Simulation summary

| crystal | space group | system | theory | remark | result | experimental value |
|---|---|---|---|---|---|---|
| SnC | P63mc | - | PBE | - | computed smallest direct gap 0.683 eV | - |
| barium calcium tungsten oxide Ba2CaWO6 | I4/m, #87 | -1.2% biaxial strain in the (110) plane | PBE | doubtful | mean electron effective mass 0.85 m_e | - |
| Hf3ZrO8 | P-4m2 | +1.5% uniaxial strain along [100] | revPBE | - | computed band gap 4.38 eV | - |
| MnFePtNi | Pmmm | +3% uniaxial strain along [001] | PBEsol | - | volume 12.4 Å³/atom | - |
| titanium nickel germanide TiNiGe2 | Pmn21, #31 | - | PBEsol | - | volume 14.3 Å³/atom | - |
| Zr6MnTe2 | P-62m | - | LDA | - | formation energy -0.57 eV/atom | - |
| Bi1 Ge2 In1 Te5 | R3m, #160 | at 3 GPa | rev-vdW-DF2 | - | density of states within about 0.2 eV of the Fermi level 0.276 states/eV per atom | - |
| alpha-W | - | - | SCAN | - | volume 15.5 Å³/atom | volume 15.85 Å³/atom (diffraction) |
| Al3 As2 Sb1 | I-4m2, #119 | on the lattice of Ga3As2Sb | PBEsol | - | shear modulus (Hill average) 35.00 GPa; Young's modulus (Hill average) 89.86 GPa; elastic constant C11 123.8 GPa; elastic constant C12 31.31 GPa; elastic constant C13 53.58 GPa | - |
| Ge3 Ir2 Ni2 Si1 | Pm, #6 | at 12 GPa | PET-OMat-S (machine-learned potential) | - | volume 13.5 Å³/atom | - |
| O3 P2 | - | freestanding sheet | PBEsol+D3(BJ) | - | electron affinity 2.44 eV | - |
| Ge1 Si1 | R-3m, #166 | +1% biaxial strain in the (0001) plane, other dimensions held | PET-MAD-S 1.6 (machine-learned potential) | - | energy relative to the unstrained cell 2.557 meV/atom; mean in-plane stress, positive in tension 1.872 GPa | - |